Calculations on C substituting for N (site 2 of 3) in ScAl5N6 (R32) (16.7% C) with GGA-PBE yield a calculated widest gap in the density of states around E_F of 2.271 eV and a calculated occupied-unoccupied gap of 0.000 eV.

Calculations on a neutral Nb vacancy in NbSbO5 (Cc) (28-atom cell) with GGA-PBE yield a calculated widest gap in the density of states around E_F of 1.294 eV and a calculated occupied-unoccupied gap of 0.201 eV.

Calculations on a neutral Zn-on-Mg antisite (site 3 of 3) in Mg3Zn3S5Se (P3m1) (36-atom cell) with HSE06@PBE yield a calculated widest gap in the density of states around E_F of 2.859 eV and a calculated occupied-unoccupied gap of 2.859 eV.

Calculations on Mg3CdZn2O6 (P3m1) with DFT-LDA yield a calculated widest gap in the density of states around E_F of 1.012 eV and a calculated occupied-unoccupied gap of 1.012 eV.

Calculations on a N substitutional on O (site 2 of 3) in NaLaZr2O6 (Imm2) (1 in 18) with r²SCAN yield a calculated widest gap in the density of states around E_F of 1.917 eV and a calculated occupied-unoccupied gap of 1.400 eV.

Calculations on Sb substituting for S (site 1 of 2) in a sheet of Ge2SSe (25% Sb) with r²SCAN (remark: doubtful: the moment doesn't fit the electron count, so bands are partly filled on this k-mesh) yield a calculated widest gap in the density of states around E_F of 0.861 eV and a calculated occupied-unoccupied gap of 0.000 eV.

With DFT-LDA, we obtain for Al3PAs2 (C222) a calculated widest gap in the density of states around E_F of 1.233 eV and a calculated occupied-unoccupied gap of 1.233 eV.

Calculations on a Sc substitutional on Zr (4-fold site) in Zr3GeO8 (I-42m) (1 in 6) with r²SCAN yield a calculated widest gap in the density of states around E_F of 4.456 eV and a calculated occupied-unoccupied gap of 0.000 eV.

Calculations on a neutral P vacancy (site 1 of 2) in ordered InP0.6As0.4 (Cm) (30-atom cell) with HSE yield a calculated widest gap in the density of states around E_F of 0.368 eV and a calculated occupied-unoccupied gap of 0.000 eV. In experiments on InP0.6As0.4 (alloy, F-43m), the band gap is 0.93 eV (film, 4 K, photoluminescence).

With HSE06@PBE, we obtain for a La substitutional on Ca in CaCH2O3Cl (C2/m) (1 in 4) a calculated widest gap in the density of states around E_F of 3.782 eV, a calculated occupied-unoccupied gap of 1.302 eV, a total spin moment per cell of 1 Bohr magnetons and a largest local spin magnetic moment μ_spin of 0.092 Bohr magnetons.

Calculations on cobalt aluminum oxide spinel with r2SCAN+rVV10 (remark: doubtful) yield a calculated widest gap in the density of states around E_F of 2.224 eV. In the lab, CoAl2O4 (Fd-3m) shows a band gap of 3.9 eV (powder, nanostructure, diffuse reflectance).

With HSE, we obtain for a neutral Hg vacancy (site 1 of 2) in CdHg2Se3 (P3m1) (24-atom cell) (remark: doubtful) a calculated widest gap in the density of states around E_F of 0.624 eV, a total spin moment per cell of 0.500 Bohr magnetons and a largest local spin magnetic moment μ_spin of 0.143 Bohr magnetons.

With GGA-PBEsol, we obtain for a S substitutional on O (4-fold site) in ordered Hf0.25Zr0.5Ti0.25O2 (Fmm2) (1 in 16) (remark: doubtful: it relaxed to a cell whose proportions differ from the given one's by over 8%) a calculated widest gap in the density of states around E_F of 2.461 eV and a calculated occupied-unoccupied gap of 2.461 eV.

With PW91, we obtain for Sr3ZrTi2O9 (P-3) a calculated widest gap in the density of states around E_F of 2.210 eV and a calculated occupied-unoccupied gap of 2.210 eV.

With HSE06@PBE, we obtain for a Te substitutional on Cl in alpha-beryllium dichloride (Ibam) (12.5% Te) a calculated widest gap in the density of states around E_F of 3.699 eV, a calculated occupied-unoccupied gap of 1.668 eV, a total spin moment per cell of 1 Bohr magnetons and a largest local spin magnetic moment μ_spin of 0.375 Bohr magnetons.

Calculations on a N substitutional on O (site 3 of 3) in silicon dioxide (SiO2) (C2/c) (4.17% N) with GGA-PBEsol yield a calculated widest gap in the density of states around E_F of 3.953 eV and a calculated occupied-unoccupied gap of 0.528 eV. Experiment gives undoped SiO2 (amorphous, fused silica) a band gap of 8.9 eV.